{"formula": "defect chalcopyrite ZnGa2Te4", "sg": "I-4, No. 82", "xc": "DFT-PBEsol", "calculated lowest direct bandgap [eV]": 1.103, "observed": "band gap 1.35 eV (defect chalcopyrite, 298 K, structure uncertain)"}
{"formula": "Ga2AlN3", "sg": "P3m1, No. 156", "case": "+1% biaxial strain in the (0001) plane", "xc": "PBE0@PBE", "calculated lowest direct bandgap [eV]": 4.194, "observed": "Ga2AlN3 (alloy, P63mc): band gap 4.09 eV (film, photoluminescence peak)"}
{"formula": "LiBC", "sg": "P63/mmc, No. 194", "xc": "WC", "calculated lowest direct bandgap [eV]": 1.356}
{"formula": "chalcopyrite AgGaTe2", "xc": "DFT-PBE", "calculated lowest direct bandgap [eV]": 0.198, "observed": "band gap 1.31 eV (chalcopyrite, 300 K, direct)"}
{"formula": "cubic SrF2", "case": "at 3 GPa", "xc": "DFT (LDA)", "calculated lowest direct bandgap [eV]": 7.193}
{"formula": "In2GaAlN4", "sg": "P-42m, No. 111", "xc": "B3LYP", "calculated lowest direct bandgap [eV]": 2.304}
{"formula": "K2Te", "sg": "Fm-3m, No. 225", "xc": "HSE06@PBE", "calculated lowest direct bandgap [eV]": 3.016}
{"formula": "CuAu-I GaAlAs2", "xc": "HSE06@PBE", "calculated lowest direct bandgap [eV]": 1.825}
{"formula": "cubic AlAs", "case": "+3% uniaxial strain along [001]", "xc": "DFT-PBEsol", "calculated lowest direct bandgap [eV]": 1.708, "observed": "unstrained AlAs (zinc blende, F-43m): smallest direct gap 3.03 eV (300 K)"}
{"formula": "pyrite FeS2", "sg": "Pa-3", "case": "at 5 GPa", "xc": "DFT-PBEsol", "calculated lowest direct bandgap [eV]": 0.342}
{"formula": "3C-SiC", "case": "-2% uniaxial strain along [110]", "xc": "GW (G₀W₀@PBE)", "calculated lowest direct bandgap [eV]": 5.421, "observed": "unstrained SiC (cubic, F-43m): smallest direct gap 6.0 eV (300 K)"}
{"formula": "2H-SnS2", "sg": "P-3m1, No. 164", "case": "-2.25% uniaxial strain along [1-100], other dimensions held", "xc": "HSE06@PBE", "calculated lowest direct bandgap [eV]": 2.699, "observed": "unstrained SnS2 (CdI2 type, P-3m1): smallest direct gap 2.88 eV (single crystal, forbidden direct transitions, optical absorption)"}
{"formula": "BeZnS2", "sg": "P3m1, No. 156", "case": "-1% uniaxial strain along [0001]", "xc": "rSCAN", "calculated lowest direct bandgap [eV]": 3.908}
{"formula": "AlBP2", "sg": "R3m", "case": "+1.6% uniaxial strain along [0001], other dimensions held", "xc": "HSE06@PBE", "calculated lowest direct bandgap [eV]": 2.351}
{"formula": "NaHF2", "sg": "I4/mcm, No. 140", "xc": "HSE06@PBE", "calculated lowest direct bandgap [eV]": 9.217}
{"formula": "α-NaCoO2", "xc": "mBJ", "calculated lowest direct bandgap [eV]": 4.126}
{"formula": "Ba2AsCl", "sg": "R-3m, No. 166", "case": "on the lattice of Ba2PCl", "xc": "WC", "calculated lowest direct bandgap [eV]": 0.841}
{"formula": "ScYN2", "sg": "R3m, No. 160", "xc": "r2SCAN0", "calculated lowest direct bandgap [eV]": 4.390}
{"formula": "w-AlN", "case": "+2% biaxial strain in the (0001) plane, other dimensions held", "xc": "DFT-PBEsol", "calculated lowest direct bandgap [eV]": 3.668, "observed": "unstrained AlN (wurtzite, P63mc): band gap 6.28 eV (300 K)"}
{"formula": "B1 BaSe", "case": "at 8 GPa", "xc": "B3PW91", "calculated lowest direct bandgap [eV]": 3.009, "observed": "BaSe (NaCl type, Fm-3m) at ambient pressure: smallest direct gap 3.66 eV (single crystal, 2 K, direct gap at X point)"}
{"formula": "HfPtSi", "sg": "F-43m, No. 216", "case": "-0.75% biaxial strain in the (111) plane", "xc": "GW (G₀W₀@PBE)", "calculated lowest direct bandgap [eV]": 2.692}
{"formula": "CdIn2Se4", "sg": "I-4, No. 82", "case": "on the lattice of CdGa2Se4", "xc": "PBE0", "calculated lowest direct bandgap [eV]": 2.394, "observed": "unstrained CdIn2Se4 (β, I-4): smallest direct gap 1.49 eV (absorption edge)"}
{"formula": "B6P", "sg": "R-3m, No. 166", "case": "+2.4% biaxial strain in the (0001) plane, other dimensions held", "xc": "HSE06@PBE", "calculated lowest direct bandgap [eV]": 3.396}
{"formula": "zinc-blende GaAs", "xc": "GW (G₀W₀@PBE)", "calculated lowest direct bandgap [eV]": 1.336, "observed": "band gap 1.35 eV (direct)"}
{"formula": "GaAl2PSb2", "sg": "P3m1", "xc": "DFT-PBEsol", "remark": "doubtful: the gap is so narrow that the bands may be crossed or inverted", "calculated lowest direct bandgap [eV]": 0.080}
{"formula": "monoclinic ZrO2", "sg": "P21/c", "xc": "TASK", "calculated lowest direct bandgap [eV]": 4.918, "observed": "smallest direct gap 5.3 eV (monoclinic, electron energy loss spectroscopy)"}
{"formula": "zinc-blende ZnSe", "case": "+2.25% biaxial strain in the (001) plane", "xc": "PBE0@PBE", "calculated lowest direct bandgap [eV]": 2.918, "observed": "unstrained ZnSe (cubic, F-43m): band gap 2.8 eV"}
{"formula": "C", "sg": "Fd-3m, No. 227", "case": "at 12 GPa", "xc": "PBE+D3(BJ)", "calculated lowest direct bandgap [eV]": 5.768, "observed": "C (diamond, Fd-3m) at ambient pressure: smallest direct gap 7.3 eV (298 K)"}
{"formula": "NaYSe2", "sg": "R-3m", "case": "-2.4% biaxial strain in the (0001) plane, other dimensions held", "xc": "DFT-PBEsol", "calculated lowest direct bandgap [eV]": 2.465}
{"formula": "BaCu2Se2", "sg": "I4/mmm, No. 139", "case": "on the lattice of BaCu2S2", "xc": "PW91", "remark": "doubtful: the gap is so narrow that the bands may be crossed or inverted", "calculated lowest direct bandgap [eV]": 0.131, "observed": "BaCu2Se2 (Pnma): optical gap 1.8 eV (roughly, at room temperature, by optical transmission and diffuse reflectance, on a polycrystal)"}
{"formula": "delafossite CuGaO2", "sg": "R-3m, No. 166", "case": "at 5 GPa", "xc": "DFT (LDA)", "calculated lowest direct bandgap [eV]": 1.891, "observed": "CuGaO2 (Pna21) at ambient pressure: band gap 1.47 eV (powder, diffuse reflectance absorption edge)"}
{"formula": "rock-salt ScN", "sg": "Fm-3m", "xc": "DFT-r2SCAN", "calculated lowest direct bandgap [eV]": 1.293, "observed": "smallest direct gap 2.1 eV (rock-salt)"}